First-principles data

Within HSE06+D3, C8H4N2 (space group P21/c) (at 2 GPa) is found to have a lattice constant a of 3.680 Å, a lattice constant b of 6.956 Å, a cell parameter along the c axis of 11.24 Å, a mass per unit volume of 1.508 g cm⁻³, a mean NN distance of 1.145 Å and a min. H–1NN distance of 1.078 Å. As measured, C8H4N2 (P21/c) has a = 3.868, b = 7.08, c = 12.127 Å (single crystal, 293 K, single-crystal diffraction, on the paper's own axes). Within DFT (PBEsol), CrPd6Au2 (space group C2/m) (remark: not the ground state) is found to have a lattice constant a of 8.714 Å, a lattice constant b of 3.931 Å, a cell parameter along the c axis of 8.251 Å, a mass per unit volume of 13.40 g cm⁻³, a mean NN distance of 2.721 Å and a lattice parameter β (conventional cell) of 108.0 deg. Gd₂BiO₂ (space group I4/mmm) was studied in DFT (PBEsol), where its lattice constant a equals 3.871 Å, its cell parameter along the c axis equals 13.49 Å, its mass per unit volume equals 9.127 g cm⁻³, its mean NN distance equals 2.502 Å, its min. Gd–1NN distance equals 2.243 Å and its longest Gd bond length in the first coordination shell equals 2.243 Å. As measured, Gd2BiO2 (I4/mmm) has a = 3.918 Å (powder). Within r2SCAN meta-GGA, V₂OF₅ (space group C2) (-3.6% biaxial strain in the (001) plane) is found to have a lattice constant a of 8.396 Å, a lattice constant b of 4.966 Å, a cell parameter along the c axis of 5.329 Å, a mass per unit volume of 3.771 g cm⁻³, a mean NN distance of 1.865 Å and a min. F–1NN distance of 1.924 Å. Within r2SCAN meta-GGA, TiV2NbO8 (space group P2/m) (at 7.5 GPa) is found to have a lattice constant a of 4.567 Å, a lattice constant b of 2.960 Å, a cell parameter along the c axis of 9.126 Å, a mass per unit volume of 4.989 g cm⁻³, a mean NN distance of 1.928 Å and a min. O–1NN distance of 1.881 Å. Al₃AuO₆ (space group P1̄) (at 6 GPa) was studied in HSE06 hybrid DFT, where its lattice constant a equals 2.929 Å, its lattice constant b equals 5.000 Å, its cell parameter along the c axis equals 6.853 Å, its mass per unit volume equals 6.390 g cm⁻³, its mean NN distance equals 1.814 Å and its min. Au–1NN distance equals 1.945 Å. ZrNbMnFe (space group F4̄3m) was studied in DFT (PBEsol), where its lattice constant a equals 6.150 Å, its mass per unit volume equals 8.419 g cm⁻³ and its mean NN distance equals 2.663 Å. Cd₂SnO₄ (space group Pbam) was studied in r2SCAN meta-GGA, where its lattice constant a equals 5.606 Å, its lattice constant b equals 9.967 Å, its cell parameter along the c axis equals 3.209 Å, its mass per unit volume equals 7.548 g cm⁻³ and its mean NN distance equals 2.134 Å. Measurements on it find a = 5.546, b = 9.888, c = 3.193 Å (diffraction, on the paper's own axes). TiSi₂O₆ (space group C2) was studied in r2SCAN meta-GGA, where its lattice constant a equals 9.317 Å, its lattice constant b equals 4.913 Å, its cell parameter along the c axis equals 5.636 Å, its mass per unit volume equals 2.576 g cm⁻³, its mean NN distance equals 1.640 Å and its lattice parameter β (conventional cell) equals 91.03 deg. Within DFT (PBEsol), SnMg2F6 (space group P-62m) (+1% uniaxial strain along [0001]) is found to have a lattice constant a of 5.089 Å, a cell parameter along the c axis of 5.461 Å, a mass per unit volume of 3.814 g cm⁻³, a mean NN distance of 2.055 Å, a min. Sn–1NN distance of 2.445 Å and a longest Sn bond length in the first coordination shell of 2.445 Å. Within r2SCAN meta-GGA, B2 PdAl (space group Pm-3m) (+1% uniaxial strain along [111]) is found to have a lattice constant a of 3.056 Å, a mass per unit volume of 7.759 g cm⁻³, a mean NN distance of 2.640 Å, a min. Al–1NN distance of 2.640 Å, a longest Al bond length in the first coordination shell of 2.669 Å and an average transverse strain of -0.264 %. As measured, unstrained PdAl (CsCl type, Pm-3m) has a = 3.036 Å (high-temperature phase). As measured, unstrained PdAl (cubic, Pm-3m) has a density of 7.812 g/cm³ (phase stable above 1128 K, X-ray). Within HSE06 hybrid DFT, rock-salt GaN (space group Fm3̄m) is found to have a lattice constant a of 4.209 Å, a mass per unit volume of 7.458 g cm⁻³, a mean NN distance of 2.105 Å, a min. Ga–1NN distance of 2.105 Å and a longest Ga bond length in the first coordination shell of 2.105 Å. Experiment gives GaN (hexagonal, P63mc) a density of 6.1 g/cm³ (293 K).